Calculated properties

When HfZrTi2O8 in Cm, monoclinic (uniaxial strain ∥ [010]: -3%, transverse dimensions constant) is calculated with HSE06, the theoretical E_g is 5.15 eV.
When Ag2Se (silver selenide) in Fm-3m, cubic is calculated with r2SCAN, the average volume per atom is 21.8 Å3/atom. Measurements on Ag2Se (P212121) find a volume of 19.86 Å³/atom (290 K, diffraction).
We ran r²SCAN+rVV10 on InGa3Se3S in P3m1, trigonal (+0.5% uniaxial strain parallel to [0001]) and found that its direction-averaged hole mass m_h (harmonic mean) is 0.338 m0.
When CuInO2 in P4mm is calculated with PBE (remark: doubtful), the unit-cell parameter c is 3.320 Å.